According to r²SCAN, HgCd₂Se₃ in Imm2 (remark: without LO-TO splitting) has a highest Γ-point phonon frequency of 188 cm^-1.

At the HSE03 level, SnInPd in F4̄3m (remark: without LO-TO splitting) shows a highest Γ-point phonon frequency of 144 cm^-1.

At the GGA-PBEsol level, BeZnS2 in Pmc21 (remark: without LO-TO splitting) shows a highest Γ-point phonon frequency of 582 cm^-1.

According to GGA-PBEsol, Zr5Zn in P-62m (remark: without LO-TO splitting) has a highest Γ-point phonon frequency of 190 cm^-1.

At the r²SCAN level, Al3InS6 in R3 (on the lattice of Sc3InS6) (remark: without LO-TO splitting) shows a highest Γ-point phonon frequency of 316 cm^-1.

According to PET-OMAD-S (machine-learned potential), MgCdSeTe in R3m (remark: without LO-TO splitting) has a highest Γ-point phonon frequency of 241 cm^-1.

At the HSE level, Cd₂MgS₂Te in P3m1 ((0001) biaxial strain, ε∥ = +4.5%, ε⊥ = 0) (remark: without LO-TO splitting) shows a highest Γ-point phonon frequency of 287 cm^-1.

According to MACE-MPA-0 (machine-learned potential), NiMg₅ in P4/mmm (remark: without LO-TO splitting) has a highest Γ-point phonon frequency of 252 cm^-1.

According to GGA-PBEsol, Au₂Ca₂AsSb in P3m1 (remark: without LO-TO splitting) has a highest Γ-point phonon frequency of 212 cm^-1.

According to GGA-PBEsol, Al₂O₃ in C2/m (remark: without LO-TO splitting) has a highest Γ-point phonon frequency of 854 cm^-1. In experiments on Al2O3 (corundum, R-3c), the highest zone-centre phonon is 751 cm⁻¹ (ceramic, Raman backscattering).

At the SevenNet-l3i5 (machine-learned potential) level, Tl₂SnSe₂O₈ in R3̄m (remark: without LO-TO splitting) shows a highest Γ-point phonon frequency of 824 cm^-1.

At the GGA-PBEsol level, PdBaSiGe₂ in I4mm (ε_biax = +1% in the (100) plane) (remark: without LO-TO splitting) shows a highest Γ-point phonon frequency of 277 cm^-1.

According to PET-MAD-S 1.6+D3(BJ) (machine-learned potential), Cu₂LiPSe₄ in I4̄2m (remark: without LO-TO splitting) has a highest Γ-point phonon frequency of 384 cm^-1.

At the LDA level, CuAlS2 in P63/mmc (+2.4% uniaxial strain along [11-20]) (remark: without LO-TO splitting) shows a highest Γ-point phonon frequency of 501 cm^-1. As measured, unstrained CuAlS2 (I-42d) has a highest zone-centre phonon of 446 cm⁻¹ (single crystal, 300 K, Raman scattering).

At the GGA-PBEsol level, Cu₃NCl₂I in Pm (remark: without LO-TO splitting) shows a highest Γ-point phonon frequency of 720 cm^-1.

At the r²SCAN+D3(BJ) level, Pb₂ZrS₅Se in P3m1 (fixed ZrSn₂S₅Se cell) (remark: without LO-TO splitting) shows a highest Γ-point phonon frequency of 338 cm^-1.

According to SevenNet-0 (machine-learned potential), La₆As₃P in Cm (under uniaxial strain of +1% in the [100] direction) (remark: without LO-TO splitting) has a highest Γ-point phonon frequency of 222 cm^-1.

According to LDA, CS₂ in Cmce (at a pressure of 3 GPa) (remark: without LO-TO splitting) has a highest Γ-point phonon frequency of 1545 cm^-1. Experiment gives CS2 (Cmce) at ambient pressure a highest zone-centre phonon of 1530 cm⁻¹ (ATR infrared).

At the HSE level, Al₂Pt₂LaSc in P3̄m1 (at a pressure of 8 GPa) (remark: without LO-TO splitting) shows a highest Γ-point phonon frequency of 355 cm^-1.

According to GGA-PBEsol, MgRb₂GeTe₄ in I4̄2m (ε_biax = -1.6% in the (100) plane) (remark: without LO-TO splitting) has a highest Γ-point phonon frequency of 267 cm^-1.

At the GGA-PBEsol level, Ca3InN in Pm-3m (remark: without LO-TO splitting) shows a highest Γ-point phonon frequency of 278 cm^-1.

According to HSE12s, VCrB2 in Amm2 (remark: without LO-TO splitting) has a highest Γ-point phonon frequency of 806 cm^-1.

According to GGA-PBEsol, AgCa₂LiBr₆ in R3 (remark: without LO-TO splitting) has a highest Γ-point phonon frequency of 237 cm^-1.

At the GGA-PBEsol level, BAl₄As₄Sb in I4̄m2 ([100]–[001] shear strain: +3%) (remark: without LO-TO splitting) shows a highest Γ-point phonon frequency of 552 cm^-1.

At the MACE-MPA-0 (machine-learned potential) level, CrGe₄ in Im3̄m (remark: without LO-TO splitting) shows a highest Γ-point phonon frequency of 253 cm^-1.

According to GGA-PBEsol, AuSrF₅ in P1̄ (remark: without LO-TO splitting) has a highest Γ-point phonon frequency of 583 cm^-1.

At the GGA-PBEsol level, rock-salt LiF (ε_biax = -0.8% in the (110) plane) (remark: without LO-TO splitting) shows a highest Γ-point phonon frequency of 338 cm^-1. In experiments on unstrained LiF (Fm-3m), the highest zone-centre phonon is 305.2 cm⁻¹.

According to PET-OMAD-S (machine-learned potential), Ga₃P₂As in Imm2 (remark: without LO-TO splitting) has a highest Γ-point phonon frequency of 363 cm^-1.

According to PET-OMat-S+D3(BJ) (machine-learned potential), Bi2S2Se in R-3m (+1.6% uniaxial strain along [1-100], other dimensions held) (remark: without LO-TO splitting) has a highest Γ-point phonon frequency of 250 cm^-1.

At the HSE level, La₃SbAs₂ in Immm (remark: without LO-TO splitting) shows a highest Γ-point phonon frequency of 160 cm^-1.

At the r²SCAN level, AgAlO2 in Pna21 (+4.5% uniaxial strain along [001]) (remark: without LO-TO splitting) shows a highest Γ-point phonon frequency of 841 cm^-1. Experimentally, unstrained AgAlO2 (3-layer polytype, R-3m) has a highest zone-centre phonon of 711 cm⁻¹ (powder, Raman).

At the GGA-PBEsol level, LuCuSi in P63mc (+3% biaxial strain in the (0001) plane) (remark: without LO-TO splitting) shows a highest Γ-point phonon frequency of 294 cm^-1.